First-principles data

According to DFT-HSE06, the (110) surface of HfAuIn in I4/mmm (9.5 Å film) has a calculated energy band gap of 0.00 eV. At the DFT-PBEsol level, rubidium titanium fluoride (Rb2TiF5) in #71 shows a calculated energy band gap of 0.00 eV. According to DFT-PBEsol, the (001) surface of Ag2In intermetallic in #63 (4.8 Å thick) has a calculated energy band gap of 0.00 eV. According to HSEsol, the (100) surface of Ag2MgSiS4 in #121 (8.2 Å thick) has a calculated energy band gap of 1.59 eV. At the rev-vdW-DF2 level, zinc mercury selenide (Zn5HgSe6) in #1 shows a calculated energy band gap of 0.30 eV. At the HISS+SOC level, a thin (001)-oriented layer of Mg2Zr2Zn intermetallic (around 10 Å in thickness, indices relative to the ordered structure's axes, outermost Mg exchanged for Hg) shows a calculated energy band gap of 0.00 eV. At the DFT-r2SCAN level, MgGa2 intermetallic in #139 shows a calculated energy band gap of 0.00 eV. According to DFT-HSE06, Sc4RuPd3 intermetallic in #123 has a calculated energy band gap of 0.00 eV. According to DFT-HSE06, the (101) surface of Ta5W4Mo intermetallic in #123 (12.6 Å thick) has a calculated energy band gap of 0.00 eV. Experiment gives bulk CaAuIn2 (Cmcm) a band gap of 0 eV (metallic, no gap). At the DFT-r2SCAN level, the (110) surface of CaAuIn2 intermetallic in #63 (8.4 Å thick) shows a calculated energy band gap of 0.00 eV. At the DFT-r2SCAN level, the (110) surface of Ni2Ge3O8 in C2/m (9.8 Å film) shows a calculated energy band gap of 1.78 eV. Experiment gives AgAlO2 (β, cristobalite type) a band gap of 2.95 eV. At the PBEsol+D3 level, silver aluminum oxide (AgAlO2) in #122 shows a calculated energy band gap of 0.66 eV. According to DFT-HSE06, CoPtCu5 intermetallic in #8 has a calculated energy band gap of 0.00 eV. At the DFT-HSE06 level, the (100) surface of SrFeB in P4/nmm (5.5 Å film) shows a calculated energy band gap of 0.00 eV. According to DFT-HSE06, the (100) surface of ZrNbGa intermetallic in #129 (7.6 Å thick) has a calculated energy band gap of 0.00 eV. According to GW (G₀W₀@r2SCAN), indium gallium arsenide (In2GaAs3) in #36 has a calculated energy band gap of 0.60 eV. According to r2SCAN+rVV10, the (010) surface of magnesium cadmium sulfide (MgCd2S3) in #71 (10.7 Å thick) has a calculated energy band gap of 1.31 eV. According to DFT-HSE06, the (110) surface of Sr2AuSb in Fm-3m (8.2 Å film) has a calculated energy band gap of 0.33 eV. At the DFT-r2SCAN level, the (001) surface of barium hafnium oxide (Ba2HfO4) in #139 (6.7 Å thick) (remark: doubtful: the cell, or its vacuum, may be too small for this result) shows a calculated energy band gap of 3.07 eV. According to DFT-HSE06, the (100) surface of TaPd8 intermetallic in #139 (4.1 Å thick) has a calculated energy band gap of 0.00 eV. At the HISS level, Pd2Te2SeS in #156 shows a calculated energy band gap of 0.00 eV. According to DFT-HSE06, yttrium gold silicide (YAuSi) in #36 has a calculated energy band gap of 0.00 eV. As measured, bulk Ag2BaGeS4 (tetragonal, I-42m) has a band gap of 2.12 eV. At the rSCAN level, the (100) surface of Ag2BaGeS4 in #23 (10.0 Å thick) (remark: doubtful: a label or description may not fit the structure that was computed) shows a calculated energy band gap of 1.52 eV. According to DFT-HSE06, gallium aluminum phosphide (Ga2Al3P5) in #8 has a calculated energy band gap of 2.29 eV. At the DFT (LDA) level, iron zirconium silicide (Fe2Zr3Si4) in #12 shows a calculated energy band gap of 0.00 eV. At the DFT-HSE06 level, the (100) surface of hafnium tantalum silicide (HfTa4Si3) in #140 (10.0 Å thick) shows a calculated energy band gap of 0.00 eV. According to BEEF-vdW, the (001) surface of Ag3Te2 in P-421m (10.2 Å film) has a calculated energy band gap of 0.00 eV. At the OFR2 level, a thin (10-10)-oriented layer of TiTaAl intermetallic (ca. 8 Å thick, outermost aluminum exchanged for gallium) shows a calculated energy band gap of 0.00 eV. At the DFT-HSE06 level, the (100) surface of MgRb2HF3 in #71 (4.0 Å thick) shows a calculated energy band gap of 4.60 eV. At the HSE12s level, the (11-20) surface of Al2In2NP3 in #156 (5.8 Å thick) shows a calculated energy band gap of 1.87 eV. At the DFT-HSE06 level, CoCaTeO5 in #15 shows a calculated energy band gap of 2.75 eV. At the HSE06+D3 level, hafnium zirconium titanium selenide (Hf2Zr2TiSe10) in #8 shows a calculated energy band gap of 0.78 eV.